Simulation summary

- CsBaAu2Al in Cmcm: DFT (r2SCAN) magnetic moment per atom 0.00 Bohr magnetons per atom
- (10-11)-oriented CuAs surface in P63/mmc: DFT (r2SCAN) electron work function 4.98 eV
- Sr2MgSe3 in Cmc21: hybrid DFT (HSE06) calculated Eg 3.12 eV
- Mn2SnO6 in Pbcn, (310) surface: DFT (r2SCAN) ionization potential (IP) 7.11 eV
- NdCoSi in I41md: r2SCAN+rVV10 heat of formation -0.52 eV/atom
- ScGaO3 in P63cm: hybrid DFT (HSE06) calculated Eg 4.95 eV
- Na2SiTeSe2 in Cmc21: r2SCAN+rVV10 D_calc 3.29 g cm⁻³, energy relative to competing phases 90 meV/atom, cohesive energy 3.31 eV/atom
- indium bismuthide (InBi) in P4/nmm: rev-vdW-DF2 cell volume per atom 30.4 Å³/atom; vs measured: volume 29.88 Å³/atom (diffraction)